DFT results

Task: estimate the r2SCANh result for PtGe₂₃N₃₂ [R3̄m].
Answer: net moment 0.00 μB/atom

Q: What does r2SCAN+rVV10 give for the (0 1 0) facet of Bi₂CdGeS₆ [Pmn2₁]?
A: The surface energy is 0.16 J/m2.

Q: What does r²SCAN give for Ca₅Sn₂As₆ [C2/m]?
A: The energy of the cheapest swap of two unlike atoms is 1.86 eV.

Task: estimate the r2SCANh result for germanium monoarsenide [C2/c].
Answer: calculated least direct gap 1.96 eV, calculated band gap with spin-orbit coupling 1.92 eV, density 4.69 g/cm³ and energy above competing phases 28 meV/atom
In the lab, GeAs (monoclinic layered, C2/m) shows a band gap of 0.8 eV (single crystal, 77 K, scanning tunnelling spectroscopy). In the lab, GeAs (tetragonal high-pressure phase (distorted NaCl), quenched, I4mm) shows a density of 6.1 g/cm³ (X-ray density).

Q: What does r2SCAN+rVV10 give for the (0 0 1) facet of Ga₂Al₂GeSb₂Te [C2]?
A: The surface energy is 0.77 J/m2.

Q: What does r2SCAN+rVV10 give for the (1 1 2̄) facet of Cs₄Bi₂O₅ [P1̄]?
A: The surface energy is 0.27 J/m2.

Q: What does derived from a search for surface states (r2SCAN) give for Mg₄CdO₅ [R3̄m]?
A: The share of the crystal's semilocal gap that the face keeps is 88 %.

Q: What does HSE give for Ga2O3 [Pnma]?
A: The calculated band gap is 4.27 eV.
Experiment gives Ga2O3 (C2/m) a band gap of 4.9 eV (direct).

Q: What does HISS give for Ba₂CaZrH₂O₄ [P4/mbm]?
A: The calculated band gap by HISS is 4.83 eV and the calculated excess of the least direct gap over the band gap by HISS is 0.19 eV.

Q: What does GGA-PBEsol give for SrLaMnAlO₆ [F4̄3m]?
A: The net moment is 0.00 μB/atom.

Task: estimate the the study of adsorption in BEEF-vdW (on RPBE's structures) result for the (1 1 1) facet of YPd₆O₈ [Fm3̄m] (slab: large).
Answer: spread of the adsorption energy of OH over BEEF-vdW's ensemble 0.18 eV, spread of the adsorption energy of OOH over BEEF-vdW's ensemble 0.43 eV and spread of the adsorption energy of OH less that of OOH over BEEF-vdW's ensemble 0.26 eV

Task: estimate the r²SCAN result for Cs₅SbTe₄O₄F₂₆ [P1].
Answer: volume 18.2 Å³/atom

Task: estimate the r²SCAN result for Lu2Mn3O6 [P-1].
Answer: shear modulus 49 GPa and Young's modulus 130 GPa

Task: estimate the BEEF-vdW, on RPBE's structures result for the (11-1) surface of Hf5ZrS8 [Cm] (slab: large).
Answer: adsorption energy of H by BEEF-vdW -0.16 eV

Task: estimate the r²SCAN result for InGa₁₅As₁₆ [P3m1].
Answer: bulk modulus 71 GPa

Q: What does HSE give for Mg₂W₃O₈ [P6₃mc]?
A: The calculated least direct gap is 3.08 eV and the calculated band gap with spin-orbit coupling is 2.96 eV.

Q: What does r²SCAN give for the (112̄3) facet of Nb₂Co₃Al [P6₃/mmc]?
A: The surface energy is 2.63 J/m2.

Task: estimate the r2SCAN+U result for MnFe₂Sb₂(PO₄)₆ [R3̄].
Answer: volume 12.6 Å³/atom

Task: estimate the r²SCAN result for Cs₄Ga₄TeSe₇ [P1].
Answer: energy of formation -1.12 eV/atom

Task: estimate the r2SCAN+rVV10 result for the (0001) facet of HgSb₂O₆ [P3̄1m] (atoms: as cut).
Answer: semilocal ionisation energy 6.08 eV and semilocal electron affinity 4.91 eV

Task: estimate the the study of adsorption in HSE06+D4 (starting from r2SCAN's structures) result for the (0 0 1) facet of Ni₁₄CuZn₅N₄ [P4/m].
Answer: adsorption energy of N by HSE06+D4 -1.35 eV, adsorption energy of O by HSE06+D4 -0.72 eV and adsorption energy of N less that of O by HSE06+D4 -0.63 eV

Q: What does GGA-PBEsol give for the (0 1 0) facet of Ta₂BC [Cmcm]?
A: The surface energy is 2.40 J/m2.

Task: estimate the r2SCAN+rVV10 result for the (1 1 2) facet of Li₈Zn₄GaGe₂VS₁₆ [I4̄] (remark: from the mean of two faces 0.3 eV apart).
Answer: semilocal ionisation energy 6.13 eV and semilocal electron affinity 4.54 eV

Task: estimate the r²SCAN result for BaBe₃B [P6₃/mmc] (remark: the magnetic order is undecided).
Answer: largest atomic moment 0.08 μB, magnetisation 0.05 T and size of the spin polarisation at Fermi level 11 %